Simulation summary

CuAu-ordered CuAlSe2 in P-4m2, +1.6% uniaxial strain along [110] by HSE06+D3 -> frequency of the lowest Γ-point optical mode (negative values denote imaginary frequencies) 62.38 1/cm
Ag2GeS3 in No. 9 by HSE06 hybrid DFT -> calculated Eg^dir 1.576 eV; vs experimental value: Ag2GeS3 (Cmc21): smallest direct gap 2.13 eV (powder, UV-vis diffuse reflectance)
Ag2Al2Se2TeS in P1 by r2SCAN meta-GGA (remark: doubtful) -> directionally averaged hole effective mass (harmonic mean) 1.072 m0
CB4Cl6O in No. 160, at 1.5 GPa by rVV10 -> cell volume per atom 19.0 A^3/atom; vs experimental value: CB4Cl6O (R3m) at ambient pressure: volume 22.69 Å³/atom (292 K, diffraction)